Simulation summary

HSEsol predicts that Hf<sub>2</sub>GaC in #194 has a density of electronic states g(E) within roughly 0.2 eV on either side of the Fermi level of 0.213 states/eV per atom.
GGA-PBEsol predicts that NaCl-type GaN (remark: doubtful: two programs disagree under PBEsol) has a mean phonon thermal conductivity κ<sub>ph</sub> at a temperature of 300 K of 9.019 W/(m K) and a mean κ<sub>lat</sub> of the monoisotopic crystal at T = 300 K of 9.066 W/(m K). Experiment gives GaN (P63mc) a thermal conductivity of 2.4 W/(cm K).
r2SCAN+rVV10 predicts that Hf2TaMoS4Se4 in C2/m (remark: not the ground state) has a formation energy from the elements of -1.25 eV atom⁻¹.
GGA-PBEsol gives NbRh<sub>3</sub>Ge<sub>2</sub> in #123 a formation energy from the elements of -0.44 eV atom⁻¹.
GGA-PBEsol predicts that L12 CrPd3 in Pm-3m (+4.5% shear strain between [110] and [001]) (remark: not the ground state) has a lowest q = 0 optical phonon frequency ν<sub>opt</sub> (minus sign if imaginary) of 140.2 cm-1.
r²SCAN predicts that MnCoRuSn in Pmmm (remark: without LO-TO splitting) has a top zone-centre optical mode of 269 cm-1.
PET-OMat-S (machine-learned potential) predicts that Ga5P2As2Sb in I-4m2 has a shear modulus (VRH average) of 37.19 GPa, a Hill-averaged Young's modulus of 92.46 GPa, an elastic stiffness c11 of 116.9 GPa, an elastic stiffness c12 of 20.98 GPa, an elastic stiffness c13 of 42.47 GPa and an elastic stiffness c33 of 94.07 GPa.
r²SCAN predicts that MgZrPbO<sub>5</sub> in #2 has a crystal density of 6.551 g/cc, an average distance from each atom to its closest neighbor of 2.060 angstrom, a lattice parameter a of 5.413 angstrom, a cell parameter along the b axis of 6.030 angstrom, a unit-cell edge length c of 7.437 angstrom and an average of the 6 shortest interatomic distances from the Mg site of 2.143 angstrom.
PET-OMAD-S (machine-learned potential) predicts that MgHfIrAl in #216 has a formation energy from the elements of -0.56 eV atom⁻¹.
PBEsol+DMFT predicts that BaCoIn<sub>3</sub> in #221 (at the lattice parameters of BaRuIn<sub>3</sub>) has a highest long-lived on-site d-electron moment in the paramagnetic (PM) phase of 0.267 μ_B, a largest equal-time local magnetic moment of any d shell of 1.430 μ_B and a quasiparticle mass enhancement factor m*/m<sub>b</sub> of 1.269.
r²SCAN predicts that Ti<sub>3</sub>W<sub>3</sub>Al<sub>2</sub>C<sub>4</sub> in #156 has a crystal density of 9.060 g/cc, an average distance from each atom to its closest neighbor of 2.225 angstrom, a lattice parameter a of 3.003 angstrom, a unit-cell edge length c of 18.70 angstrom and an average of the 3 shortest interatomic distances from the W site of 2.117 angstrom.
PET-MAD-S 1.6 (machine-learned potential) predicts that Zr2Ge in P4/nmm has a cell volume per atom of 20.4 Å³ per atom.
LDA predicts that TiTa<sub>3</sub>Si<sub>2</sub> in #42 has a computed band-gap energy of 0.00 eV.
GGA-PBEsol predicts that MgSiO<sub>3</sub> post-perovskite has a shear modulus (VRH average) of 122.2 GPa, a Hill-averaged Young's modulus of 307.9 GPa, a Poisson's ratio (Hill) of 0.260, a longitudinal wave velocity of the polycrystalline aggregate of 9.607 km s⁻¹ and a transverse elastic wave velocity in the polycrystal of 5.475 km s⁻¹. Experiment gives MgSiO3 (Pbca) a Poisson's ratio of 0.215 (295 K, Voigt-Reuss-Hill average of measured elastic constants). Experiment gives MgSiO3 (Pnma) a transverse speed of sound of 6.49 km/s (polycrystal, Brillouin scattering). Experiment gives MgSiO3 (orthorhombic) a shear modulus of 75.67 GPa (single crystal, 298 K, Hill average from single-crystal elastic constants, Brillouin scattering). Experiment gives MgSiO3 (perovskite, Pnma) a longitudinal speed of sound of 11.1 km/s (298 K). Experiment gives MgSiO3 (phase not stated) a Young's modulus of 90 GPa (ceramic).
HSE06 gives Pb<sub>3</sub>HgSTe<sub>3</sub> in #6 a computed band-gap energy of 1.20 eV.
MACE-MPA-0 (machine-learned potential) predicts that Bi<sub>2</sub>ScInO in #123 (remark: without LO-TO splitting) has a top zone-centre optical mode of 448 cm-1.
HSE06 predicts that Mg<sub>2</sub>RuGa<sub>3</sub> in #166 (under biaxial strain of -3% in the (0001) plane) (remark: without LO-TO splitting) has a top zone-centre optical mode of 343 cm-1.
r2SCAN+rVV10 gives MoTlOCl<sub>4</sub> in #5 (under biaxial strain of +1.5% in the (100) plane) a computed band-gap energy of 0.91 eV.
rev-vdW-DF2 predicts that Ti2NbSi2 in P4/mbm has a density of electronic states g(E) within roughly 0.2 eV on either side of the Fermi level of 0.483 states/eV per atom.
TASK predicts that L10 VIr in P4/mmm (+1.8% shear strain between [110] and [001]) has a density of electronic states g(E) within roughly 0.2 eV on either side of the Fermi level of 1.014 states/eV per atom and an avg. Fermi velocity v<sub>F</sub> of 4.638 10⁵ m/s.
optB88-vdW gives Ru<sub>2</sub>Ni<sub>2</sub>GeSi in #99 a net spin moment of 0.24 μB/atom.
HSE06 predicts that ScCuMnGe<sub>2</sub> in #119 (at the lattice parameters of YCuMnGe<sub>2</sub>) has a density of electronic states g(E) within roughly 0.2 eV on either side of the Fermi level of 0.351 states/eV per atom, a spin polarisation of the electronic states near the Fermi level of -44.41 % and a maximum spin magnetic moment on a single atom of 4.103 μ_B.
r²SCAN predicts that MgCdZnO<sub>3</sub> in #44 has a harmonic mean of the directional hole effective masses of 0.741 m0.
r²SCAN predicts that NaCaCdInBr<sub>6</sub> in #146 has a cell volume per atom of 32.1 Å³ per atom.